DFT results

## trigonal tellurium (P3₁21), (10-11) surface plane, slab thickness = 14.8 Å
r2SCAN meta-GGA results
remark: doubtful: it includes the strain energy of another functional's geometry
surface energy σ: 0.44 J/m2

## ordered NbS₁.₅Se₀.₅ (P3m1), Ta replacing Nb (site 4 of 4), Ta doping level: 25%
PBE+D3(BJ) results
remark: doubtful
near-Fermi-level density of states (DOS, window half-width ≈ 0.4 eV): 0.669 states/eV per atom

## Mg2PBr (R3m), (11-20) surface, 8.5 Å film
SCAN results
remark: doubtful: it includes the strain energy of another functional's geometry
surface energy σ: 0.39 J/m2

## AlB3N2AsP (Cm)
PBE+D3 results
remark: doubtful: it includes the strain energy of another functional's geometry
heat of formation: -0.14 eV/atom

## ZrPtSe₂Te₂ (Pm)
r2SCAN+rVV10 results
calculated bandgap energy: 0.00 eV

## LiAg (P6₃/mmc), (10-10) surface plane, slab thickness = 12.7 Å
GGA-PBE results
vacuum work function: 3.37 eV

## beta-tritin tetranitride, (0001) surface plane, slab thickness = 8.6 Å
GGA-PBEsol results
remark: doubtful: the gap is so narrow that the bands may be crossed or inverted
calculated bandgap energy: 0.06 eV
expt.: bulk Sn3N4 (γ, spinel, Fd-3m): band gap = 1.55 eV

## zinc-blende ZnS (F-43m)
GGA-PBE results
average volume per atom: 20.1 Å3/atom
expt.: volume = 20.51 Å³/atom (diffraction)